At the r2SCAN meta-GGA level, the (001) surface of In5RuGd (#123) (remark: on the GdIn side of (001), with the saddle 0.05 eV below the gas) shows a barrier to splitting gaseous H2O in r2SCAN of 0.00 eV.
According to r2SCAN meta-GGA, Ni6Zr2Si (#12) has a density of 8.15 g/cm³, an energy above competing phases of 19 meV/atom, a cohesive energy of 5.46 eV/atom and a states at Fermi level of 0.68 per eV per atom.
At the r²SCAN+rVV10 level, SnAu4 (#12) shows a bulk modulus of 130 GPa.
At the r2SCAN meta-GGA level, Sr2ZnMoO6 (P21/c) shows a volume of 12.4 Å³ per atom. Experiment gives Sr2ZnMoO6 (I4/m) a volume of 12.46 Å³/atom (diffraction).
According to r2SCAN meta-GGA, the (110) surface of Zn2PtHf (#225) has a surface energy of 1.38 J/m².
At the r2SCAN meta-GGA level, BaLi2Te2 (#164) shows a density of 4.27 g/cm³, an energy above competing phases of 18 meV/atom and a cohesive energy of 3.49 eV/atom.
At the r²SCAN+rVV10 level, Ba3AsP2 (#189) shows a magnetic moment of 0.00 μB per atom.
At the HSEsol level, AgSi29N40 (#1) (remark: the magnetic order is undecided) shows a magnetic moment of 0.01 μB per atom.
At the r²SCAN+rVV10 level, Bi3ScBa3 (#64) shows a formation energy of -1.11 eV per atom.
At the r²SCAN+rVV10 level, a neutral Sb vacancy in AgSbTe (Pnma) (Sb-rich) shows a formation energy of 1.16 eV.
At the r2SCAN meta-GGA level, the (001) surface of Sc3Ga2Ge3 (Cmcm) shows a work function of 4.69 eV.
According to r2SCAN meta-GGA, the (111) surface of Hf3TaGa2 (Fmm2) (remark: on the second side of (111), next to Hf and Ta) has an energy of H2's fragments side by side in r2SCAN of -1.57 eV.
At the r2SCAN meta-GGA level, Zr15GeO32 (#1) shows a formation energy of -3.60 eV per atom.
At the r2SCAN meta-GGA level, Sn23Rh36Fe (#146) (remark: the magnetic order is undecided) shows a largest atomic moment of 3.48 μB, a magnetisation of 0.05 T, a size of the spin polarisation at Fermi level of 2 % and a lead of parallel spins over the best other order of 0.0 meV per magnetic atom.
According to r2SCAN meta-GGA, RhGdTe (#216) has a shear modulus of 46 GPa and a Young's modulus of 120 GPa.
At the r²SCAN+rVV10 level, SnAg4 (#11) shows a mean surface energy of the equilibrium shape of 1.041 J/m², a share of the equilibrium shape on its main form of face of 15 %, a flatness of the equilibrium shape of 1.04, an elongation of the equilibrium shape of 1.05, a sphericity of the equilibrium shape of 0.95 and a formation energy of a 5 nm particle of 0.149 eV per atom.
According to r2SCAN meta-GGA, In5IrLa (#123) has a volume of 24.2 Å³ per atom.
According to r2SCAN meta-GGA, Cu8Ga7WO16 (P1) has a density of 6.35 g/cm³, an energy above competing phases of 295 meV/atom, a cohesive energy of 4.53 eV/atom and a states at Fermi level of 0.15 per eV per atom.
At the r²SCAN+rVV10 level, the (111) surface of Ta4Ga2N (Pbam) shows a surface energy of 2.64 J/m².
At the r2SCAN meta-GGA level, NaAuIn2 (Cmcm) shows a bulk modulus of 52 GPa.
According to r²SCAN+rVV10, Ag16Hg8MnSn7Se32 (Cm) has a shear modulus of 10 GPa and a Young's modulus of 28 GPa.
At the r2SCAN meta-GGA level, Sn2La2O7 (#14) shows a magnetic moment of 0.00 μB per atom.
At the r²SCAN+rVV10 level, Sc3SbSe2 (#15) shows a formation energy of -1.59 eV per atom.
According to HSE06 with spin-orbit coupling where it matters, over all directions, TlNO3-III has an electron effective mass of 2.93 electron masses.